DFT results

DFT (r2SCAN) predicts that Ti6OsSi [Pm-3] has a largest site-resolved magnetic moment of 0.47 μ_B, a saturation magnetization of 0.37 T, a Fermi-level spin polarization magnitude of 10 % and an energy change from FM to the most stable non-FM ordering of 12 meV per magnetic atom.
Boltzmann equation in r2SCAN, with Mg's mass set to 9 gives CaMg2Bi2 [P-3m1] (temperature: 300, grain: 50, mass of: Mg, mass: 9.0) an orientationally averaged lattice thermal conductivity κ_lat with boundary scattering in 50 nm grains and the mass of one element changed (r²SCAN-BTE, T = 300 K) of 2.45 W m-1 K-1.
hybrid DFT (HSE06) gives AlGeAs [P3m1] a calculated direct gap E_g^dir of 1.43 eV.
r2SCAN with independent particles and HSE06's gap, where absorption reaches 1 per μm predicts that aluminum orthoborate [P21/c] (gap: HSE06, wavelength: 455, thickness: 500) (remark: 0.62 eV above the gap) has a photon energy at which the absorption coefficient reaches 1 μm⁻¹ of 8.94 eV.
DFT (r2SCAN) predicts that Hf2SnO6 [Pbcn] has an elastic shear modulus of 85 GPa and a Young's modulus (Y) of 222 GPa.
DFT (r2SCAN) predicts that La6NiIn2 [Fm-3m] has a volumetric mass density of 6.46 g/cm^3, an energy relative to competing phases of 63 meV/atom, a cohesive energy of the solid of 4.03 eV per atom and a DOS at the Fermi level of 1.01 per eV per atom.
DFT (r2SCAN) gives HfTaW3C2 [I4mm] a K_0 of 288 GPa.
DFT (r2SCAN) gives the (30-31) face of Ta5Nb2 [P6/mmm] a γ_surf of 2.50 J/m².
Boltzmann equation in r2SCAN+rVV10 predicts that ordered W0.5Mo0.5S2 [Pmmn] (temperature: 300) (remark: relaxed again to a volume 8% larger than its try's) has a lattice thermal conductivity (κ_xx + κ_yy + κ_zz)/3 at 300 K (r2SCAN, BTE) of 58.64 W m-1 K-1, a lattice thermal conductivity along the least conductive direction at 300 K (dispersion-corrected r2SCAN) of 2.96 W m-1 K-1, a lattice thermal conductivity anisotropy ratio κ_max/κ_min at 300 K (BTE, r2SCAN) of 33.66, a mean relative phonon linewidth at 300 K (dispersion-corrected r2SCAN) of 0.2 % and a ratio of coherence conductivity κ_c to total lattice thermal conductivity κ_L at 300 K (BTE with the r2SCAN functional) of 0.08 %.
DFT-PBEsol gives BaGaSi5 [Pnma] a net spin moment of 0.00 μ_B/atom.
DFT (r2SCAN) gives the (111) face of ordered Ta0.5Nb0.5Ni3 [P4/mmm] (spin-unpolarized) a γ_surf of 2.75 J/m².
DFT (r2SCAN) gives MnAlB [Cmcm] a K_0 of 128 GPa.
Boltzmann equation in PET-MAD, on a structure that the potential relaxed and DFT didn't gives potassium magnesium trifluoride [Pm-3m] (temperature: 300) an average lattice thermal conductivity at 300 K from the Boltzmann transport equation with a machine-learned potential of 7.95 W m-1 K-1, a lattice thermal conductivity (LTC) along the highest-LTC direction, MLFF-based BTE, 300 K of 7.95 W m-1 K-1, a lattice thermal conductivity along the least conductive direction at 300 K (BTE, machine-learned potential) of 7.95 W m-1 K-1, a highest-to-lowest directional ratio of lattice thermal conductivity κ_l at 300 K obtained by solving the BTE with a machine learning potential (MLP) of 1.00, an average lattice thermal conductivity without isotope scattering at 300 K from the Boltzmann transport equation with a machine-learned interatomic potential of 8.02 W m-1 K-1 and an average phonon broadening relative to mode frequency at 300 K from the BTE with a machine-learning force field of 2.00 %. Experiment gives it a thermal conductivity of 10 W/(m K) (295 K).
hybrid DFT (HSE06) predicts that ilmenite TiSnO3 has a m*_DOS,h (HSE06) of 0.48 m0, a valence-band N_v*K* at the HSE06 level of 1.0, a HSE06 hole effective mass along the lightest direction of 0.49 m0, a HSE06 hole effective mass along the heaviest direction of 0.51 m0, a minimum vertical separation between the two highest valence bands near the VBM (HSE06) of 2.65 eV and an assured p-type complexity factor at the HSE06 level of 1.0.
r2SCAN+rVV10 gives the (10-14) surface of Mg2SeS [R-3m] a γ_surf of 0.71 J/m².
DFT (r2SCAN) predicts that titanium nitride fluoride [Pmn21] (spin-unpolarized) has an atomic volume of 11.4 Å³ per atom.
DFT (r2SCAN) gives the (010) face of TlGe2Te3 [Imm2] a work function φ of 4.97 eV.
hybrid DFT (HSE06) predicts that Au3TaTe4 [P-43m] has a calculated direct gap E_g^dir of 1.96 eV.
DFT (r2SCAN) gives SrZn2Al2Ge2 [P-3m1] a net spin moment of 0.00 μ_B/atom.
DFT (r2SCAN) predicts that Li5MgZnAs3 [P63mc] has a formation energy per atom of -0.77 eV per atom.
a learned potential, on a structure that the potential relaxed and DFT didn't predicts that SbTe3 [Im-3m] has a volume after relaxation with a machine-learning interatomic potential instead of DFT of 30.77 Å³ per atom, an energy of formation ΔE_f from a machine-learned interatomic potential at the geometry optimized with that potential rather than DFT of 0.038 eV per atom and a MLIP energy above competing phases (MLIP-relaxed structure, no DFT relaxation) of 117 meV/atom.
r2SCAN+rVV10 gives As2S3 [R-3m] a K_0 of 42 GPa. Measurements on As2S3 (amorphous) find a bulk modulus of 13 GPa.
DFT (r2SCAN) gives AlSb2O6 [P42/mnm] a lowest plasma energy E_p over electric-field directions of 2.71 eV, an intermediate principal plasma energy normalized to the largest of 0.96, a flat-surface solar absorptance of 73 %, a luminous transmittance in daylight (10 nm film) of 97 %, a −Re(ε)/Im(ε) at a wavelength of 633 nm of 0.00 and an optical reflectivity at a wavelength of 633 nm of 2 %.
a fit to the RPA's screening (on r2SCAN's bands) predicts that SrThAsP [R3m] has a screening wave vector of 1.24 Å⁻¹.